[HSEsol] Bi₃SbSe₆ in R3m, No. 160: calculated bandgap energy = 0.35 eV
[r²SCAN] Ti3NiPd2Ge3 in Amm2: calculated bandgap energy = 0.00 eV
[PBE+D3(BJ)] ordered NbW₀.₅Mo₀.₅S₄ in Cm, No. 8, -3.6% biaxial strain in the (100) plane, other dimensions held: calculated bandgap energy = 0.00 eV
[HSE06@PBE] ZnCd₂Te₃ in Cm, No. 8, -1% uniaxial strain along [001]: calculated bandgap energy = 1.31 eV
[HSE06@PBE] inverse perovskite barium lithium fluoride, +3% shear strain between [110] and [001]: calculated bandgap energy = 8.82 eV; vs lab value: unstrained LiBaF3 (Pm-3m): band gap 9.8 eV
[GGA-PBE] AlGaO₃ in R3̄, No. 148, -1.6% biaxial strain in the (0001) plane: calculated bandgap energy = 4.02 eV; vs lab value: AlGaO3 (alloy, R-3c): band gap 6.45 eV (film, XPS energy-loss onset)
[GGA-PBEsol] Sc₂YLaO₆ in P3̄m1, No. 164: calculated bandgap energy = 3.23 eV
[HSEsol] ordered Sn₀.₅Ge₀.₅Se, freestanding sheet, +2.4% biaxial strain in its plane: calculated bandgap energy = 1.57 eV
[GGA-PBEsol] ordered In₀.₅Ga₀.₅P₀.₅As₀.₅ in R3m, No. 160, +2.4% biaxial strain in the (0001) plane (remark: doubtful: the gap is so narrow that the bands may be crossed or inverted): calculated bandgap energy = 0.05 eV
[r²SCAN+rVV10] Al₂Ga₂N₃As in P3m1, No. 156, -1% uniaxial strain along [11-20]: calculated bandgap energy = 0.00 eV
[LDA] NaF in Fm-3m, on the lattice of AgF: calculated bandgap energy = 5.47 eV; vs lab value: unstrained NaF (rock-salt, Fm-3m): band gap 12.0 eV (approximate)
[GW (G0W0 from LDA)] Li3Sb in Fm-3m: calculated bandgap energy = 1.36 eV; vs lab value: band gap 1.25 eV (β)